First-principles data

formula; symmetry; system; functional; remark; result; experiment
YSeO3F; P21/m; -; r²SCAN+rVV10; -; volume 16.4 Å3/atom; -
Ag2HgSiSe3Te; Cm; -; PBEsol; -; incompressibility 47 GPa; -
AgRh2Ru3; P3m1, no. 156; -; PBEsol; without LO-TO splitting; top zone-centre optical mode 242 cm^-1; -
AsSb2Sc4Te; Cmmm, no. 65; -; HSE06; -; computed bandgap energy 0.00 eV; -
AgAsSe4Zn; I-4, no. 82; -; r²SCAN+D3(BJ)-ATM; doubtful; "average high-frequency dielectric constant 9.541; orientationally averaged refractive index in the long-wavelength limit 3.089"; -
CuMgNiTi; F-43m, no. 216; -; PBEsol; -; "DOS within ~0.2 eV of EF 0.858 states/eV per atom; mean Fermi velocity ⟨vF⟩ 3.173 10⁵ m/s; polycrystalline shear modulus in the Voigt-Reuss-Hill approximation 52.95 GPa; E_VRH 139.4 GPa; elastic stiffness constant C11 172.3 GPa; elastic stiffness constant C12 103.9 GPa"; -
Sr3Ti2GeO9; P-3m1; -; PBEsol; -; incompressibility 186 GPa; -
O8SeTe3; Ama2, no. 40; -; r²SCAN+D3(BJ); doubtful; average electron effective mass 1.26 mₑ; -
anti-K2NiF4-type Bi2Ca4O; -; +4.5% shear deformation between [100] and [001]; PBEsol; -; "strain energy Es 3.970 meV/atom; shearing stress 1.095 GPa"; -
1T-HfS2; P-3m1, no. 164; at 3 gigapascals; LMBJ; -; computed Eg (direct) 2.427 eV; -
AsBaCs2SbSr; Pmm2, no. 25; -; PBEsol0; doubtful: it includes the strain energy of another functional's geometry; Cs2Sr2AsSb–Cs2Ba2AsSb mixing energy (P4mm endmembers as reference) 9.009 meV/atom; -
AgCaSi2Zn; I-4m2, no. 119; (001) plane strained biaxially by +1.5%; r2SCAN; -; lowest optical-branch frequency at the BZ center (negative for an imaginary mode) 79.55 cm^-1; -
Al3Ga5P8; P3m1, no. 156; -; r2SCAN; -; "lowest optical-branch frequency at the BZ center (negative for an imaginary mode) 40.55 cm^-1; lattice thermal conductivity (κxx + κyy + κzz)/3 at 300 K 53.72 W m⁻¹ K⁻¹; 300 K lattice thermal conductivity (LTC) transverse to the c axis 62.53 W m⁻¹ K⁻¹; κph ∥ c at 300 K 36.09 W m⁻¹ K⁻¹; isotropic average of the lattice thermal conductivity tensor at 300 K in the absence of isotopic disorder 55.53 W m⁻¹ K⁻¹"; -
PtV; P4/mmm, no. 123; +4.5% (100) biaxial strain, out-of-plane dimension fixed; HSE06; -; "DOS within ~0.2 eV of EF 0.483 states/eV per atom; mean Fermi velocity ⟨vF⟩ 6.407 10⁵ m/s; strain energy Es 107.5 meV/atom; avg. in-plane stress (+ = tension) 24.58 GPa"; -
Ag2MgSSe3Sn; Cm, no. 8; -; HSE06; -; "density ρ 4.885 g/cm^3; average nearest-neighbour interatomic distance 2.508 Å; unit-cell edge length a 8.266 Å; unit cell dimension b 8.361 Å; lattice parameter c 7.423 Å; β (conventional cell) 123.7 degrees"; -
AlCuMg2S4; I-4, no. 82; -; PET-OMAD-S (machine-learned potential); -; "polycrystalline shear modulus in the Voigt-Reuss-Hill approximation 23.85 GPa; E_VRH 64.19 GPa; elastic stiffness constant C11 90.01 GPa; elastic stiffness constant C12 59.68 GPa; elastic stiffness constant C13 59.71 GPa; elastic stiffness constant C33 86.15 GPa"; -
AlGa3P4; P3m1, no. 156; +5.4% shear deformation between [0001] and [1-100]; LDA; -; lowest optical-branch frequency at the BZ center (negative for an imaginary mode) 60.60 cm^-1; -
AlO3Sc perovskite; Pnma, no. 62; -; SevenNet-0+D3(BJ) (machine-learned potential); -; volume 9.3 Å3/atom; volume 9.30 Å³/atom (283 K, diffraction)
Hf2O; Pnnm, no. 58; -; HSE06; -; computed bandgap energy 0.00 eV; -
zinc-blende GeSi; F-43m, no. 216; at 6 gigapascals; WC; -; computed bandgap energy 0.37 eV; Si0.5Ge0.5 (alloy, amorphous): optical gap 1.43 eV (film, hydrogenated a-Si,Ge:H, about 50 at.% Ge, magnetron sputtered, Tauc plot)
MgO8S2Sr; R-3, no. 148; (0001) plane strained biaxially by +1.5%; HISS; -; volume 12.0 Å3/atom; -
CsKMg4P4Rb2; I4mm, no. 107; -; r2SCAN; -; "lowest optical-branch frequency at the BZ center (negative for an imaginary mode) 64.24 cm^-1; average high-frequency dielectric constant 5.529; orientationally averaged refractive index in the long-wavelength limit 2.352; linear birefringence (e-ray index minus o-ray index) -0.195"; -
CoNbSi; F-43m, no. 216; +3% uniaxial deformation along [111]; PET-OMat-S (machine-learned potential); -; "lattice thermal conductivity (κxx + κyy + κzz)/3 at 300 K 27.14 W m⁻¹ K⁻¹; 300 K lattice thermal conductivity (LTC) transverse to the c axis 27.67 W m⁻¹ K⁻¹; κph ∥ c at 300 K 26.08 W m⁻¹ K⁻¹; isotropic average of the lattice thermal conductivity tensor at 300 K in the absence of isotopic disorder 27.26 W m⁻¹ K⁻¹"; -
CdP2Sb2Si2Zn; C2, no. 5; -; SevenNet-l3i5 (machine-learned potential); -; "S-wave velocity of the polycrystalline material 2.188 km s⁻¹; Debye temperature from elastic constants 251.3 K"; -